{"formula": "CsAlF4", "sg": "P-62m", "experiment": "volume = 16.12 Å³/atom (diffraction)", "xc": "DFT-r2SCAN", "volume [Å³ per atom]": 16}
{"formula": "V2O3", "sg": "P-1", "xc": "r2SCAN+U", "rms displacement along one axis at 298 K (V) [Å]": 0.062, "rms displacement along one axis at 298 K (O) [Å]": 0.071}
{"formula": "LaAgP2Se6", "sg": "P-31c", "xc": "DFT-HSE06", "electronic permittivity": 6.09, "refractive index": 2.47, "birefringence": 0.399, "reflectance below the gap": 0.179, "electronic polarisability [Å³ per formula unit]": 40.7}
{"formula": "Hf2Ni2GaSb", "sg": "I-42d", "case": "n-type carriers", "xc": "HSE06 + SOC", "Seebeck coefficient at 600 K (doping 1e+18 per cm³) [μV/K]": -431, "Seebeck coefficient at 600 K (doping 1e+19 per cm³) [μV/K]": -404, "Seebeck coefficient at 600 K (doping 1e+20 per cm³) [μV/K]": -221, "Seebeck coefficient at 600 K (doping 1e+21 per cm³) [μV/K]": -73}
{"formula": "BeS", "sg": "P6_3mc", "xc": "DFT-r2SCAN", "electronic permittivity": 4.95, "ionic permittivity": 2.11, "refractive index": 2.22, "birefringence": 0.004, "reflectance below the gap": 0.144, "electronic polarisability [Å³ per formula unit]": 3.91}
{"formula": "Sr2FeAuO6", "sg": "C2/m", "xc": "r2SCAN+U", "remark": "without LO-TO splitting", "highest zone-center phonon [cm⁻¹]": 627}
{"formula": "ZnGe(SO4)3", "sg": "R3c", "xc": "DFT-r2SCAN", "strongest infrared line [cm-1]": 952, "strongest infrared line's intensity [km/mol]": 2078, "total infrared intensity [km/mol]": 13086, "highest polar longitudinal frequency [cm-1]": 1316}
{"formula": "LuScO3", "sg": "P6_3cm", "xc": "DFT-r2SCAN", "spontaneous polarisation [μC/cm²]": 7.8, "switching barrier upper bound [meV/atom]": 2.3, "polar well depth upper bound [meV/atom]": 2.3, "ideal switching field upper bound [MV/cm]": 5.6, "non-polar reference's energy above the crystal [meV/atom]": 2.3}
{"formula": "CaPt(BO3)2", "sg": "R-3", "xc": "DFT-r2SCAN", "remark": "without LO-TO splitting", "highest zone-center phonon [cm⁻¹]": 1283}
{"formula": "BaZnSnF6", "sg": "P3", "xc": "DFT-r2SCAN", "remark": "signs depend on the cell's orientation", "Pockels coefficient (r51) [pm/V]": -9.66, "Pockels coefficient (r41) [pm/V]": 4.78, "Pockels coefficient (r11) [pm/V]": 3.33, "Pockels coefficient (r13) [pm/V]": -1.93, "Pockels coefficient (r22) [pm/V]": -0.37, "Pockels coefficient (r33) [pm/V]": -0.35}
{"formula": "La2HfN2S2", "sg": "I4/mmm", "xc": "r2SCAN + SOC", "remark": "The undoped crystal's own electrons and holes change the coefficient by 10 μV/K or more up to 10¹⁸ per cm³ at 900 K, and the second set's often at heavier doping and lower temperature too. Those values hang on the gap, and on giving electrons and holes the same relaxation time. r2SCAN usually makes a gap too narrow. HSE06 gives these bands a gap of 1.62 eV", "undoped conductivity over relaxation time (600 K) [×10¹⁸ per Ω m s]": 0.00027, "undoped conductivity over relaxation time (900 K) [×10¹⁸ per Ω m s]": 0.014}
{"formula": "La2Ta2O7F2", "sg": "C2/m", "xc": "DFT-r2SCAN", "rms displacement along one axis at 298 K (La) [Å]": 0.071, "rms displacement along one axis at 298 K (Ta) [Å]": 0.061, "rms displacement along one axis at 298 K (O) [Å]": 0.088, "rms displacement along one axis at 298 K (F) [Å]": 0.099}